Calculated properties

According to BLYP, CrS [P63/mmc] (remark: not the ground state; doubtful) has a min. optical phonon freq. at Γ (imag. as negative) of 126.0 cm⁻¹. According to HISS, Ta₆GaSi [Pm3̄] has a V/N of 16.9 Å^3/atom. According to B1WC, BaMg₂As₂ [I4/mmm] (keeping the BaMg₂P₂ lattice) has a calculated bandgap energy of 1.13 eV. According to MS-PBEl, Cd₂Hg₂ZnSe₅ [Imm2] has a V/N of 28.3 Å^3/atom. According to HSE, YScW10 [C2/m] has a heat of formation of 0.28 eV/atom. According to r²SCAN, tetragonal barium dioxide (-3% axial strain along [100] at fixed cross-section) has a calculated E_g^dir of 2.765 eV. At the HSE06+D3(BJ) level, BiAlSe₃ [R3m] shows a heat of formation of -0.63 eV/atom. According to r²SCAN, hexagonal zinc telluride [P6₃mc] (biaxial ε_∥ = +1%, (112̄0) plane) has a V/N of 29.0 Å^3/atom. When unstrained ZnTe (P63mc) is measured, the volume is 27.59 Å³/atom (diffraction).